Computed values

According to PET-MAD-S 1.6 (machine-learned potential), Ir2Au2Ga3Al3 in Pm (+0.8% uniaxial strain parallel to [001]) has an atomic volume of 16.6 A^3/atom.
According to BLYP, Ba2ZrTiO6 in P4/mmm (initial symmetry Pmm2) has an atomic volume of 14.6 A^3/atom.
According to optB86b-vdW, Cd2HgS2Se in P3m1 (under biaxial strain of +0.8% in the (0001) plane) has an atomic volume of 27.1 A^3/atom.
According to PBEsol, CuS in Fm-3m has an atomic volume of 13.8 A^3/atom. Measurements on CuS (P63/mmc) find a volume of 16.97 Å³/atom (diffraction).
At the rigid-ion Morse (force field) level, BaSrTi2O6 in R3m (under biaxial strain of -2% in the (0001) plane) (remark: doubtful) shows an atomic volume of 12.1 A^3/atom.
According to PET-OMat-S (machine-learned potential), TiSiO4 in Cmmm (under biaxial strain of -1.5% in the (010) plane) has an atomic volume of 9.1 A^3/atom.
At the PBEsol level, Na2KScF6 in Fm-3m shows an atomic volume of 17.4 A^3/atom.
According to MACE-MPA-0+D3(BJ) (machine-learned potential), ZrSiC2 in P3m1 has an atomic volume of 13.3 A^3/atom.
According to MACE-MPA-0 (machine-learned potential), RhPtAl2 in P4/mmm has an atomic volume of 14.1 A^3/atom.
According to PBE+rVV10L, KMgScN2 in P-4m2 (+0.8% uniaxial strain parallel to [001]) has an atomic volume of 19.4 A^3/atom.
At the r2SCAN+rVV10 level, NiSe in P4/nmm shows an atomic volume of 17.6 A^3/atom. In the lab, NiSe (P63/mmc) shows a volume of 15.51 Å³/atom (diffraction).
At the PET-OMAD-S (machine-learned potential) level, rhombohedral Sb in R-3m shows an atomic volume of 29.8 A^3/atom. As measured, Sb (R-3m) has a volume of 30.14 Å³/atom (diffraction).
At the r2SCAN+D3(BJ) level, B1 LiCl (under biaxial strain of +1% in the (001) plane) shows an atomic volume of 16.2 A^3/atom. When unstrained LiCl (Fm-3m) is measured, the volume is 17.00 Å³/atom (diffraction).
According to PBE, TlCuO in Cmcm (remark: doubtful: it relaxed to a cell whose proportions differ from the given one's by over 8%) has an atomic volume of 20.8 A^3/atom.
According to PBE, Zr3GeO8 in Pmmm (+3% uniaxial strain along [010]) has an atomic volume of 12.6 A^3/atom. In the lab, unstrained Zr3GeO8 (I-42m) shows a volume of 10.91 Å³/atom (diffraction).
According to PBEsol, Cs2AgGaCl6 in P4/mmm has an atomic volume of 26.4 A^3/atom.
At the PBEsol level, Ce2AsN2 in I4/mmm (2 GPa) shows an atomic volume of 18.2 A^3/atom.
At the PBE+U level, MgCr2Si2O8 in P-3c1 shows an atomic volume of 12.6 A^3/atom.
According to PBEsol, pyrite PdSe2 (-1.6% uniaxial strain parallel to [110]) has an atomic volume of 19.3 A^3/atom. As measured, unstrained PdSe2 (Pbca) has a volume of 21.20 Å³/atom (diffraction).
According to rSCAN, MgSnCSe in R3m (-0.8% uniaxial strain parallel to [11-20]) has an atomic volume of 21.7 A^3/atom.
At the WC level, HfTiW2Mo2 in Imm2 (-2% biaxial strain in the (001) plane) shows an atomic volume of 17.1 A^3/atom.
At the rSCAN level, SiC in Iba2 shows an atomic volume of 10.0 A^3/atom. Experiment gives SiC (24-layer polytype, R3m) a volume of 10.37 Å³/atom (diffraction).
According to PET-OMat-S (machine-learned potential), ordered W0.5Mo0.5O3 in Pmm2 (under biaxial strain of +0.5% in the (010) plane) has an atomic volume of 14.4 A^3/atom.
According to SevenNet-0 (machine-learned potential), Au2SiPSb in Amm2 has an atomic volume of 23.0 A^3/atom.